Simulation summary

K4P2Zn (R-3m) by r2SCAN => volume 34.1 Å³/atom [measured: volume = 34.53 Å³/atom (diffraction)]
Ge3Ni2O8 (P21/c) by r²SCAN+U => volume 11.0 Å³/atom
AlCu2GaTe4 (I-4) by r2SCAN => volume 27.4 Å³/atom
Ga2SSi (I-42d) by r2SCAN => volume 21.5 Å³/atom
Ni3P (trinickel phosphide) (Pm-3m) by r2SCAN => volume 10.4 Å³/atom [measured: Ni3P (I-4): volume = 10.98 Å³/atom (diffraction)]
V3O7 (trivanadium heptoxide) (C2/c) by r²SCAN+U => volume 12.2 Å³/atom
C2GaNb4 (Cmcm) by r2SCAN => volume 13.9 Å³/atom
anti-Ruddlesden–Popper As2Ca4O by r²SCAN+rVV10 => volume 22.4 Å³/atom
Y2S3 (yttrium sulfide) (R-3c) by r2SCAN => volume 25.4 Å³/atom [measured: Y2S3 (P21/m): volume = 23.57 Å³/atom (293 K, diffraction)]
CaIr3Si2 (Imma) by r2SCAN => volume 16.1 Å³/atom
Au3Bi4Nd3 (I-43d) by r2SCAN => volume 27.1 Å³/atom
KTaOCl4 (C2) by r2SCAN => volume 24.9 Å³/atom
Cd4TeS3 (Pmn21) by r²SCAN+rVV10 => volume 27.2 Å³/atom
CaGa2S2Te2 (R-3m) by r²SCAN+rVV10 => volume 28.0 Å³/atom
Sr2Ge2Se5 (P21/c) by r²SCAN+rVV10 => volume 26.5 Å³/atom
K2Se2 (potassium diselenide) (P-62m) by r2SCAN => volume 34.8 Å³/atom